[rVV10] CaGe3S4 [Pm], (010)-plane biaxial strain: +2.4%, cell clamped out of plane: calculated smallest direct gap = 0.853 eV
[r2SCAN meta-GGA] AgAlS2 [R-3m], biaxially strained by +1% in the (0001) plane: calculated smallest direct gap = 2.734 eV [observed: unstrained AgAlS2 (I-42d): band gap 3.19 eV (single crystal, 300 K, thermoreflectance)]
[r2SCANh] SrBi2HfO6 [R3], at a pressure of 4 GPa: calculated smallest direct gap = 4.168 eV
[HISS] CsZn4BiAs2 [P4/mmm], -1% uniaxial strain along [001] (remark: doubtful): calculated smallest direct gap = 0.319 eV